DFT results

[HSE06 hybrid DFT] monoclinic Al4CdSb2As2Se [Pm]: theoretical bandgap = 1.39 eV
[HSE06@PBE] GeS [R3m], (11-20) surface, 7.5 Å film: theoretical bandgap = 1.41 eV [observed: bulk GeS (Pnma): band gap = 1.59 eV (single crystal, room-temperature absorption)]
[r2SCAN meta-GGA] trigonal Bi2CuY6 [P31m] (remark: doubtful: two programs disagree under PBEsol): density of states N(E) averaged over approximately EF ± 0.4 eV = 0.689 states/eV per atom
[r2SCAN meta-GGA] SrCu2O2 [I41/amd], Cd substituting for Cu, 25% Cd: theoretical largest gap near EF = 0.475 eV, theoretical energy separation between the highest filled and lowest empty states = 0.000 eV [observed: undoped SrCu2O2 (I41/amd): band gap = 3.3 eV]
[r2SCAN meta-GGA] SnGe3 [Pmm2], neutral Sn vacancy, 32-atom cell: theoretical energy separation between the highest filled and lowest empty states = 0.000 eV
[SevenNet-0 (machine-learned potential)] tetragonal TaNa3S4 [I-42m]: isotropic shear modulus μ (Hill approximation) = 5.30 GPa, Hill Young's modulus EH = 14.73 GPa, elastic constant C11 = 27.17 GPa, elastic constant C12 = 17.77 GPa, elastic constant C13 = 19.75 GPa, elastic constant C33 = 32.31 GPa
[DFT (PBEsol)] cubic FeAgRb2F6 [Fm-3m] (remark: not the ground state): maximum atom-resolved spin moment = 4.073 μ_B
[PBEsol+DMFT] D022 Pd3V [I4/mmm], Ta incorporated on the vanadium sublattice (Ta_V), 1-in-8 replacement: maximum dynamically screened moment of a d shell in the paramagnetic state = 1.246 μ_B, maximum instantaneous local moment of a d shell = 2.276 μ_B